Calculated properties

When strontium orthostannate (Sr2SnO4) (P4_2/ncm) is calculated with hybrid DFT (HSE06), the enthalpy of formation is -2.4 eV per atom.
When HfZrV2C3N (P2/m) is calculated with hybrid DFT (HSE06), the enthalpy of formation is -0.9 eV per atom.
When Al2Te5 (Cmc2_1) is calculated with TM (remark: doubtful: it includes the strain energy of another functional's geometry), the enthalpy of formation is -0.3 eV per atom.
We ran MACE-MPA-0 (machine-learned potential) on ordered Ga0.75Al0.25As (Amm2) and found that its enthalpy of formation is -0.4 eV per atom.
When CuGaOS (P21/c) is calculated with DFT (r2SCAN), the enthalpy of formation is -1.1 eV per atom.
When RbLi2InCl6 (R-3) is calculated with PET-OMAD-S+D3(BJ) (machine-learned potential), the enthalpy of formation is -1.7 eV per atom.
When SnGePb5Si (P222) is calculated with DFT (r2SCAN), the enthalpy of formation is 0.3 eV per atom.
When ordered Zr0.5Ti0.5Si2 (Pmma) is calculated with TM (remark: doubtful: it includes the strain energy of another functional's geometry), the enthalpy of formation is -0.8 eV per atom.
When Hf2Al (I4/mcm) is calculated with r²SCAN+rVV10+SOC (remark: doubtful: it includes the strain energy of another functional's geometry), the enthalpy of formation is -0.3 eV per atom.
When Hf4Pd2Ag3Au3 (I4mm) is calculated with DFT-PBEsol, the enthalpy of formation is -0.5 eV per atom.
When K2MnHgCl6 (P-1) is calculated with DFT-PBEsol (remark: not the ground state), the enthalpy of formation is -1.3 eV per atom.
When SrPt2GaAl (I-4m2) is calculated with hybrid DFT (HSE06) (remark: doubtful: it includes the strain energy of another functional's geometry), the enthalpy of formation is -1.0 eV per atom.
We ran DFT (r2SCAN) on Li4CaSb2 (R-3m) and found that its enthalpy of formation is -0.9 eV per atom.
We ran MACE-MPA-0 (machine-learned potential) on Hf4BiAsP2 (P-6m2) and found that its enthalpy of formation is -1.0 eV per atom.
When Nb2V3Tl (Amm2) is calculated with PET-OMat-S (machine-learned potential), the enthalpy of formation is 0.2 eV per atom.
We ran MACE-MPA-0 (machine-learned potential) on NiAg2Ir4 (Cm) and found that its enthalpy of formation is 0.4 eV per atom.
We ran PET-MAD-S 1.6 (machine-learned potential) on FrK2AgAu2Bi2 (C2/m) and found that its enthalpy of formation is -0.4 eV per atom.
We ran PET-MAD-S 1.6 (machine-learned potential) on Mg3Y3CuGe2 (P-62m) and found that its enthalpy of formation is -0.7 eV per atom.
We ran hybrid DFT (HSE06) on Ta3WN4 (C2) and found that its enthalpy of formation is -0.9 eV per atom.
When Co2PtNi3Al6 (P2/m) is calculated with r²SCAN+rVV10 (remark: doubtful: it includes the strain energy of another functional's geometry), the enthalpy of formation is -0.7 eV per atom.
When Mg2Pd6B (Fm-3m) is calculated with optB86b-vdW (remark: doubtful: it includes the strain energy of another functional's geometry), the enthalpy of formation is -0.6 eV per atom.
We ran SG4 on Au4Mg2SiGeS6Se2 (Cm) (remark: doubtful: it relaxed to a cell whose proportions differ from the given one's by over 8%) and found that its enthalpy of formation is -0.4 eV per atom.
We ran optPBE-vdW on MnFe2Pt4Ni4 (Immm) (remark: doubtful: it includes the strain energy of another functional's geometry) and found that its enthalpy of formation is -0.2 eV per atom.
When HfTiPdCu (P4mm) is calculated with hybrid DFT (HSE06) (remark: doubtful: it includes the strain energy of another functional's geometry), the enthalpy of formation is -0.4 eV per atom.
We ran rSCAN on Ac2Cd2AsPO2 (Imma) (remark: doubtful: it includes the strain energy of another functional's geometry) and found that its enthalpy of formation is -2.0 eV per atom.
We ran r²SCAN+SOC on Sc3HfCu2 (P4/mmm) (remark: doubtful: it includes the strain energy of another functional's geometry) and found that its enthalpy of formation is -0.2 eV per atom.
We ran PET-MAD-S 1.6 (machine-learned potential) on Au8In (C2/m) and found that its enthalpy of formation is -0.1 eV per atom.
We ran hybrid DFT (HSE06) on Ta4AlGe (I422) (remark: doubtful: it includes the strain energy of another functional's geometry) and found that its enthalpy of formation is -0.4 eV per atom.
We ran rSCAN on K2HfH4F2 (Amm2) (remark: doubtful: it includes the strain energy of another functional's geometry) and found that its enthalpy of formation is -1.5 eV per atom.
We ran DFT-PBEsol on Al2In2AsSb3 (C2) and found that its enthalpy of formation is -0.1 eV per atom.
When TaPd3 (I4/mmm) is measured, the formation enthalpy is -144.4 kJ/mol (direct synthesis calorimetry at 1473 K). When TaPd3 (Pmmn) is calculated with hybrid DFT (HSE06) (remark: doubtful: it includes the strain energy of another functional's geometry), the enthalpy of formation is -0.6 eV per atom.
When Fr2KAlCl6 (Fm-3m) is calculated with DFT (r2SCAN), the enthalpy of formation is -2.1 eV per atom.